First-principles data

Within MACE-MPA-0 (machine-learned potential), tetragonal AgCa2Ba [P4/mmm] is found to have a ΔE_f of -0.14 eV atom⁻¹.
Within SevenNet-0 (machine-learned potential), Ba2Zn2O2SeTe [P3m1] is found to have a G_H of 18.48 GPa, a Young's modulus E in the Hill approximation of 49.12 GPa, an elastic modulus C11 of 73.62 GPa, an elastic modulus C12 of 39.60 GPa, an elastic modulus C13 of 34.20 GPa and an elastic modulus C33 of 68.88 GPa.
wolframite-type WMgO4 ((001) biaxial strain, ε = -2%) was studied in PET-OMAD-S (machine-learned potential), where its cell volume per atom equals 10.7 Å^3/atom. Experiment gives unstrained WMgO4 (P2/c) a volume of 10.98 Å³/atom (diffraction).
Heusler SnPd2Sc [Fm-3m] (+3% uniaxial deformation along [001]) was studied in r²SCAN, where its ρ(300 K) equals 49.3 μΩ·cm. Experimentally, unstrained SnPd2Sc (Fm-3m) has a resistivity of 86.38 μΩ cm (polycrystal, 300 K, ac van der Pauw four-probe).
Within PBEsol, tetragonal Zn2Cu2CaB [P4/mmm] (with the lattice vectors of CaRu2Zn2B) is found to have a ρ × λ parallel to the c axis of 37.59 10⁻¹⁶ Ω m².
monoclinic InSbS4 [P2/m] was studied in MACE-MPA-0+D3(BJ) (machine-learned potential) (remark: doubtful: it relaxed to a cell whose proportions differ from the given one's by over 8%), where its ΔE_f equals -0.40 eV atom⁻¹.
Within PBEsol, rhombohedral MoNa3O3F3 [R3] ((0001) biaxial strain, ε = -3%) is found to have a softest optical mode frequency at q = 0 (negative if unstable) of 131.1 cm⁻¹, an average ε_∞ of 2.579, a zero-frequency electronic refractive index (directional average) of 1.606 and a birefringence Δn (n_e − n_o) of -0.095.
BeZn3Se4 [P-43m] was studied in PBEsol, where its cell volume per atom equals 20.8 Å^3/atom.
rhombohedral CoTlF6 [R-3] was studied in PBEsol, where its net magnetization equals 0.50 μB per atom.
Within PBEsol, monoclinic Zn2CdSeTe2 [P2] is found to have a θ_D from elastic constants of 225.3 K.
Within LDA, LiYPdSn [F-43m] is found to have a softest optical mode frequency at q = 0 (negative if unstable) of 135.6 cm⁻¹.
Within r²SCAN, C15 Laves phase Pd2Ba is found to have a lattice parameter a of 8.013 Å, a ρ of 9.042 g/cm3 and an average nearest-neighbor distance ⟨d_NN⟩ of 2.996 Å. In the lab, it shows a = 7.953 Å (C15 Cu2Mg type).
Within r²SCAN, orthorhombic B5N3P2 [Imm2] is found to have a lattice parameter a of 2.836 Å, a b-axis lattice constant of 14.33 Å, a unit-cell parameter c of 3.950 Å, a ρ of 3.271 g/cm3 and an average nearest-neighbor distance ⟨d_NN⟩ of 1.635 Å.
monoclinic InZnPd10 [C2/m] was studied in LDA (remark: doubtful: it includes the strain energy of another functional's geometry), where its ΔE_f equals -0.24 eV atom⁻¹.
rhombohedral ZrHfPb2O6 [R3] was studied in PBEsol, where its static relative permittivity equals 18.0.
Within HSE06, VFeBi [P63/mmc] (remark: doubtful: the cell isn't fully relaxed) is found to have a net magnetization of 1.99 μB per atom.